Calculations on rock salt zirconium nitride with PBEsol yield an electronic density of states near the Fermi level (within about 0.4 eV) of 0.323 states/eV per atom, a Drude ħω_p (rms average over x, y and z) of 8.927 eV and a directionally averaged resistivity–mean free path product of 6.540 10⁻¹⁶ Ω m². Experimentally, ZrN (Fm-3m) has a plasma energy of 7.66 eV (film, 295 K, Drude-Lorentz fit to published optical spectra).
Calculations on ε-zirconium dihydride with PBE yield an electronic density of states near the Fermi level (within about 0.2 eV) of 0.210 states/eV per atom, an average electron speed at the Fermi level of 4.307 10⁵ m/s, a Drude ħω_p (rms average over x, y and z) of 3.644 eV, an ab-plane unscreened plasma frequency of 3.588 eV, a Drude plasma frequency for light polarized along c of 3.753 eV and a directionally averaged resistivity–mean free path product of 19.39 10⁻¹⁶ Ω m².
With rSCAN, we obtain for α-tin (No. 227) an average volume per atom of 35.3 Å³ per atom. When Sn (Fd-3m) is measured, the volume is 34.19 Å³/atom (diffraction).
Calculations on fluorite-type LuH2 (Fm-3m) (at 2 GPa) with r2SCAN yield an intrinsic resistivity at 300 K of 13.4 μΩ-cm. In experiments on LuH2 (cubic fluorite, Fm-3m) at ambient pressure, the resistivity is 9.3 μΩ cm (295 K, four-probe resistivity).
Calculations on rock salt titanium nitride (No. 225) (+2.4% strain applied along the [111] axis) with optB88-vdW yield a basal-plane ρλ of 5.973 10⁻¹⁶ Ω m², a c-axis resistivity scaling figure of merit (ρ0λ) of 6.444 10⁻¹⁶ Ω m², a strain energy Es of 6.553 meV atom⁻¹ and a uniaxial stress σ (positive in tension) of 9.546 GPa.
With MS2, we obtain for CdCu (No. 123) an electronic density of states near the Fermi level (within about 0.2 eV) of 0.258 states/eV per atom and an average electron speed at the Fermi level of 13.74 10⁵ m/s.
With PET-OMAD-S (machine-learned potential), we obtain for C3Si2Ta (No. 119) (remark: without LO-TO splitting) a maximum zone-center phonon frequency (no LO-TO splitting) of 804 cm^-1.
With SCAN, we obtain for Au3CsTe2 (No. 164) an average volume per atom of 35.0 Å³ per atom.
With LDA, we obtain for AlIn2N3 (No. 44) an average volume per atom of 13.4 Å³ per atom.
With r2SCAN+rVV10, we obtain for BInPSb (No. 160) an electron effective mass m* of 0.31 m₀.
With PBEsol, we obtain for C15 TaV2 (Fd-3m) (at 2 GPa) a λ of 0.850 and an electron MFP at 300 K of 1.662 nm.
With PBE, we obtain for CaF2-type Ga2Pt (under biaxial strain of +1% in the (110) plane) an electronic density of states near the Fermi level (within about 0.2 eV) of 0.439 states/eV per atom, an average electron speed at the Fermi level of 9.355 10⁵ m/s and an average in-plane stress (tensile positive) of 1.557 GPa.
Calculations on F2InNa (No. 166) with r2SCAN yield a theoretical density of 4.918 g cm⁻³, an average nearest-neighbor distance ⟨dNN⟩ of 2.186 Å, a unit-cell edge length a of 3.146 Å, a lattice parameter c of 20.77 Å and a mean distance d_avg of the 2 nearest atoms from the In site of 2.173 Å.
With PBEsol, we obtain for AlInN2 (No. 160) (in the unit cell of GaAlN2) a directionally averaged hole effective mass (harmonic mean) of 0.476 m₀.
Calculations on Ru2Al3 (I4/mmm) with PBEsol (remark: without LO-TO splitting) yield a maximum zone-center phonon frequency (no LO-TO splitting) of 409 cm^-1.
Calculations on wurtzite cadmium sulfide (No. 186) (pressurized to 1.5 GPa) with PBE+D3 yield a calculated min. direct gap of 1.276 eV. In experiments on CdS (wurtzite, P63mc) at ambient pressure, the band gap is 2.42 eV (at Γ).
Calculations on CMo2N2Nb (No. 107) with SevenNet-l3i5 (machine-learned potential) (remark: doubtful: it relaxed to a cell whose proportions differ from the given one's by over 8%; without LO-TO splitting) yield a maximum zone-center phonon frequency (no LO-TO splitting) of 691 cm^-1.
With PBE0, we obtain for rock salt potassium fluoride (pressurized to 6 GPa) a calculated min. direct gap of 9.947 eV. Experimentally, KF (rocksalt, Fm-3m) at ambient pressure has a band gap of 10.7 eV.
With LDA, we obtain for AgLaSb2 (No. 129) a formation enthalpy of -0.78 eV atom⁻¹.
With WC, we obtain for Li2AgSn (F-43m) an electronic density of states near the Fermi level (within about 0.2 eV) of 0.262 states/eV per atom and an average electron speed at the Fermi level of 10.20 10⁵ m/s.
Calculations on fcc platinum (-2.4% strain along [110], no Poisson relaxation) with GFN1-xTB (tight binding) yield a strain energy Es of 3.685 meV atom⁻¹ and a uniaxial stress σ (positive in tension) of -4.667 GPa.
With r2SCAN, we obtain for elpasolite cesium silver bismuth bromide a bulk modulus of 25 GPa. Experiment gives it a bulk modulus of 27.3 GPa.
With PBE0, we obtain for LuNi4Sb4Y3 (No. 215) (remark: doubtful: it includes the strain energy of another functional's geometry) a LuNiSb–YNiSb mixing energy (F-43m endmembers as reference) of 1.213 meV atom⁻¹.
Calculations on CdMgS2 (No. 160) with PBEsol (remark: without LO-TO splitting) yield a maximum zone-center phonon frequency (no LO-TO splitting) of 334 cm^-1.
Calculations on RbS2Y (No. 166) with HSE06@PBE yield a calculated band-gap energy of 3.33 eV. Measurements on RbS2Y (R-3m) find an optical gap of 4.04 eV (at room temperature, from photoluminescence excitation spectra, on an Eu-doped single crystal).
Calculations on B2 RuTi with PBEsol yield a λ of 0.140 and an electron MFP at 300 K of 34.05 nm.
With PBEsol, we obtain for Ga3NP2 (P3m1) a bulk modulus of 99 GPa.
Calculations on TiNbC (R3m) with PET-MAD-S 1.6 (machine-learned potential) yield a stiffness matrix element C44 of 9.85 GPa and an isotropic Poisson ratio (VRH) of 0.405.
With PBEsol, we obtain for beta-cristobalite-type germanium dioxide (No. 122) a theoretical density of 3.594 g cm⁻³ and a lattice parameter c of 7.498 Å. As measured, GeO2 (tetragonal, P42/mnm) has a density of 6.28 g/cm³ (single crystal).
With PET-OMat-S (machine-learned potential), we obtain for AlBN2 (No. 156) (-1.5% strain applied along the [1-100] axis) an average volume per atom of 8.3 Å³ per atom.
With PBEsol, we obtain for Al2CoCu (No. 225) (remark: without LO-TO splitting) a maximum zone-center phonon frequency (no LO-TO splitting) of 331 cm^-1.
Calculations on InNaSe2 (No. 166) (pressurized to 2 GPa) with HSE06@PBE yield a calculated min. direct gap of 2.119 eV.